Computed values

Crystal  Space group  System  Functional  Remark  Result  measured
MgGa3  Pm-3m  -  SCAN  -  volume per atom 17.4 Å3/atom  -
rhombohedral HgB$_2$TiO$_6$  R-3  +0.75% biaxial strain in the (0001) plane  PBEsol  -  unit cell dimension a 4.880 Å; unit-cell edge length c 15.19 Å; mass density 5.821 g/cm3; nearest-neighbor distance averaged over all atoms 1.542 Å; shortest B nearest-neighbour distance 1.382 Å; distance from B to its farthest first-shell neighbor 1.382 Å  -
monoclinic ordered GeSe$_{0.75}$Te$_{0.25}$  Pm  -  HSE06@PBE  -  theoretical energy band gap 1.02 eV  -
hexagonal InGaO3  P63/mmc  -  HSE06+D3(BJ)  -  theoretical E$_g$ (direct) 3.474 eV  InGaO3 (β-Ga2O3 type, C2/m): band gap = 3.3 eV (approximate)
monoclinic ordered GaSe$_{0.25}$S$_{0.75}$  Pm  -  PBEsol  -  lowest ω$_{opt}$(Γ) (< 0 if imaginary) 61.27 cm-1; mean electronic dielectric constant ε$_∞$ 7.714; directionally averaged long-wavelength refractive index 2.777  -
trigonal ordered PbS$_{0.5}$Se$_{0.5}$  P3m1  -  PBE  -  harmonic mean of the directional hole effective masses 0.361 m_0  -
cubic NaS  Fm-3m  -  PBEsol  -  formation energy -0.29 eV per atom  NaS (P-62m): formation enthalpy = -48.1 kcal/mol (298 K)
TiV2NbS8  Pm  -  PBEsol  doubtful  largest atomic spin magnetic moment 0.562 Bohr magnetons  -
hexagonal VTaN$_2$  P-6  +1.5% uniaxial strain along [1-100]  PBE  -  mean ε$_{trans}$ -0.389 %  -
rhombohedral Ga$_5$BN$_6$  R3  -  mBJ  -  theoretical energy band gap 3.43 eV  -
InB4P5  R3m  -  rev-vdW-DF2  -  volume per atom 14.3 Å3/atom  -
monoclinic SnSe$_2$O$_6$  P2$_1$/c  -  SevenNet-l3i5 (machine-learned potential)  -  volume per atom 16.0 Å3/atom  -
orthorhombic Al$_2$TlKCl$_8$  Cmmm  -  RPBE  -  volume per atom 28.8 Å3/atom  -
rhombohedral AlInPAs  R3m  -2% biaxial strain in the (0001) plane  PET-OMAD-S+D3(BJ) (machine-learned potential)  without LO-TO splitting  highest-frequency Γ mode without LO–TO splitting 417 cm-1  -
ZrS2  -  sheet, +1% uniaxial strain along a shortest lattice vector  GFN1-xTB (tight binding)  -  theoretical E$_g$ (direct) 1.105 eV  -
Hf2PtCu  P4/mmm  -  r2SCAN+SOC  -  average v$_F$ 3.685 10⁵ m/s  -
Hg5Se4Te  I-4m2  +2% uniaxial strain along [001]  Stillinger-Weber (force field)  -  volume per atom 29.3 Å3/atom  -
NaH  Fm-3m  -  PBEsol  without LO-TO splitting  highest-frequency Γ mode without LO–TO splitting 520 cm-1  highest zone-centre phonon = 500.3 cm⁻¹ (powder, zone-centre TO phonon)
In2GaAlS6  P-6m2  -  PBE  -  theoretical E$_g$ (direct) 0.442 eV  -
orthorhombic PtCoPAs  Pmm2  -  TPSS  doubtful: it includes the strain energy of another functional's geometry  formation energy -0.19 eV per atom  -
tetragonal Ni$_3$Pd  P4/mmm  -2.4% uniaxial strain along [110]  MEAM (force field)  -  E$_{strain}$ 2.928 meV/atom; σ$_{uniaxial}$ (tensile > 0) -3.165 GPa  -
cinnabar HgTe  -  -0.5% biaxial strain in the (0001) plane  r2SCAN  -  lowest ω$_{opt}$(Γ) (< 0 if imaginary) 20.48 cm-1  -
FeMn2CSn  P4/mmm  -  revTPSS  -  theoretical energy band gap 0.00 eV  -
SbBN2  P-6m2  -  rev-vdW-DF2  -  formation energy 1.39 eV per atom  -
tetragonal Bi$_2$DyO$_4$Br  P4/mmm  on the lattice of DyBi2O4Cl  rSCAN  -  magnetization M 0.63 μB per atom  -
Ta6Cr7  R-3m  -  PBE  -  C$_{33}$ 339.0 GPa; C$_{44}$ 74.13 GPa  -
LuTaO4  P21  -  SCAN  -  theoretical energy band gap 3.67 eV  -
trigonal Cu$_5$AuCl$_6$  P3m1  -  GFN1-xTB (tight binding)  -  electron effective mass m* 0.90 m_0  -
PbZnSnS4  R3m  -  PBE+D3(BJ)  -  D(E) averaged from about 0.2 eV below to about 0.2 eV above E$_F$ 0.277 states/eV per atom  -
BiMnSbTe$_4$  -  freestanding sheet, +3.6% biaxial strain in its plane  PBE  -  nearest-neighbor distance averaged over all atoms 3.010 Å; vertical distance between the top and bottom atoms 10.37 Å; shortest Bi nearest-neighbour distance 3.071 Å; distance from Bi to its farthest first-shell neighbor 3.338 Å  -
rhombohedral InBN$_2$  R3m  at 10 GPa  PBEsol  -  electron effective mass m* 0.20 m_0  -
PdSeO$_3$  -  freestanding sheet, +1.5% biaxial strain in its plane  r2SCAN  doubtful: it includes the strain energy of another functional's geometry  E$_{strain}$ -0.247 meV/atom  -